DFT results

r²SCAN gives Rb2AuF5 in P4/mmm (on the lattice of Rb2CuF5) a mean distance to the nearest neighbour of 2.265 Å and a mean distance from the Au site to its 6 nearest neighbours of 2.049 Å. PBEsol gives Mn4Al3Si in P4/mmm (+0.75% biaxial strain in the (001) plane) a lowest optical phonon at the zone centre (negative if imaginary) of 126.2 cm⁻¹. r²SCAN gives inverse perovskite Sc3InN (-3% uniaxial strain along [111]) a volume of 17.3 Å³ per atom. Measurements on unstrained Sc3InN (Pm-3m) find a volume of 17.60 Å³/atom (diffraction). r²SCAN predicts that La3LuO6 in P3m1 has a lowest optical phonon at the zone centre (negative if imaginary) of 58.22 cm⁻¹. PET-MAD-S 1.6 (machine-learned potential) gives HfZrNi4B4 in Cmmm (+1.2% shear strain between [001] and [010]) (remark: without LO-TO splitting) a highest zone-center phonon of 547 cm⁻¹. WC predicts that MnMoN2 in P6_3/mmc (remark: not the ground state) has a density of states within about 0.2 eV of the Fermi level of 0.299 states/eV per atom, a spin polarisation near the Fermi level of 23.82 % and a largest spin moment on one atom of 4.130 μB. r²SCAN gives CuAl3 in P2/c a density of states within about 0.2 eV of the Fermi level of 0.328 states/eV per atom. PBEsol gives Mo3Mn3Ir3SiGe2 in Imm2 (remark: doubtful) a volume of 13.5 Å³ per atom. PBEsol+SOC gives Li2AcBSe3S in Cm (remark: doubtful: it includes the strain energy of another functional's geometry) a formation energy of -1.20 eV per atom. r²SCAN gives CuP2 in P2_1/c a formation energy of -0.17 eV per atom. Experimentally, it has a formation enthalpy of -29 kcal/mol (298 K). GW (G0W0 from HSE06) gives ordered In0.25Ga0.75P0.75As0.25 in R3m (-1.5% biaxial strain in the (0001) plane, other dimensions held) a calculated band gap of 1.51 eV. r²SCAN predicts that cubic Laves phase TaCr2 (+1.5% biaxial strain in the (111) plane) has a lattice constant a of 6.929 Å, a density of 11.39 g/cm³, a mean distance to the nearest neighbour of 2.561 Å, a shortest distance from Ta to its first shell of neighbours of 2.832 Å, a longest distance from Ta to its first shell of neighbours of 3.017 Å and a strain normal to the (111) plane of -1.505 %. As measured, unstrained TaCr2 (C15, Fd-3m) has a = 6.985 Å. As measured, unstrained TaCr2 (phase not stated) has a density of 11.23 g/cm³ (X-ray density).